columbite-type zinc metavanadate / r2SCAN+U / K0 162 GPa [measured: ZnV2O6 (monoclinic ambient phase, C2/m): bulk modulus 129 GPa (300 K, high-pressure synchrotron powder XRD)]
B2Ba3FLiNb2O11 in Imm2 / r2SCAN / D_calc 5.05 g/cc / energy relative to competing phases 28 meV per atom / cohesive energy of the solid 6.32 eV per atom
potassium titanium tungsten oxide (K2TiW3O12) in Pn-3m / r2SCAN+U / bandgap calculated with spin–orbit coupling (SOC) 1.43 eV
ytterbium nickel silicide (YbNiSi2) in Cmcm / phonons alone in r2SCAN, at 300 K / electronic mean free path ℓ at T = 300 K calculated with r²SCAN 6.3 nm
potassium yttrium telluride (KYTe2) in R-3m, (0001) surface plane / r2SCAN / surface formation energy 0.42 J/m^2
ThB2C in Pmma, spin-orbit: if heavy / Ziman's formula (on r2SCAN's electron-phonon coupling, with PBEsol's spin-orbit correction) / r2SCAN phonon-limited temperature coefficient of resistivity α at 300 K with any correction for spin-orbit coupling 0.491 % per K
(NO)(AsF6) in I213 / r2SCAN+rVV10 / calculated Eg 3.21 eV
Cu3NiS5Si in P1, wavelength: 555, thickness: 200 / r2SCAN, for the best-conducting or the mean polarisation (remark: above a zero of ε1 at 1.84 eV that is too damped to count) / energy of the first plasmon for the polarisation of highest conductivity or averaged over polarisations 19.33 eV
aluminum tungsten oxide (AlWO4) in C2/m / r2SCAN / D_calc 7.69 g/cc / energy relative to competing phases -16 meV per atom / cohesive energy of the solid 6.53 eV per atom [measured: density 7.69 g/cm³ (single crystal)]
BaSnGeSbAs in P42 / HSE06 / V/N 31.7 Å3/atom
Cl20S24Sn17Te7 in P1 / HSE06 / calculated Eg 0.21 eV
bismuth pyrotitanate in Ima2 / r2SCAN / D_calc 7.25 g/cc / energy relative to competing phases 18 meV per atom / cohesive energy of the solid 5.49 eV per atom
iron cobalt phosphide (FeCoP2) in P21/m / r2SCAN / D_calc 6.56 g/cc / energy relative to competing phases 15 meV per atom / cohesive energy of the solid 4.52 eV per atom / density of states at the Fermi level 0.23 per eV per atom
CaIrAl in Pnma, (101) surface / r2SCAN / electron work function 2.82 eV
ThPa2Te2 in I4/mmm, (105) surface / r2SCAN+rVV10 / electron work function 3.15 eV
Ag2As3FeMg2O12 in C2/c / r2SCAN+U / largest atomic magnetic moment 4.03 Bohr magnetons / magnetization 0.00 T / energy change from FM to the most stable non-FM ordering -8 meV per magnetic atom
intermetallic TiNb2 in P-3m1, spin-orbit: if heavy / r2SCAN / electron-phonon-coupling-weighted log-average phonon energy 14.7 meV / clean-limit λL (r2SCAN, SOC-corrected where applicable) 58 nm / r2SCAN superconducting coherence length in the clean limit, including any spin-orbit correction 10 nm / relative width of the superconducting gap distribution on the Fermi surface in r2SCAN, with any spin-orbit coupling correction 17 % / product λ⟨ω²⟩ of EPC constant and mean square phonon frequency in r2SCAN, with any SOC correction 408 meV²
calcite-type aluminum orthoborate / a fit to the RPA's screening (on r2SCAN's bands) / range-separation parameter 1.55 Å⁻¹
zirconium tantalum carbide (ZrTaC2) in R-3m / r2SCAN, from the Fermi surface / direction-averaged plasma frequency 6.24 eV
Ge4Ir4Nb2TaV in I-42m / r2SCAN / K0 207 GPa
carbon in Immm / phonons at Γ and the response to a field (r2SCAN+rVV10) / total (electronic + ionic) dielectric constant passed to AMSET 5.4 / effective polar phonon frequency in energy units 80 meV
nickel zirconium sulfide (NiZrS2) in P3m1, start: HSE06, carriers: electrons / G₀W₀@HSE06, with spin-orbit coupling where it matters, averaged at 300 K, over all directions / ⟨me*⟩ (G₀W₀) 1.02 m₀
magnesium telluride (1 1 0) in F-43m / r2SCAN+rVV10 / ionization potential 6.11 eV
intermetallic MgCd in P-6m2, ISPIN = 1 / r2SCAN / V/N 21.4 Å3/atom [measured: MgCd (Pmma): volume 21.31 Å³/atom (diffraction)]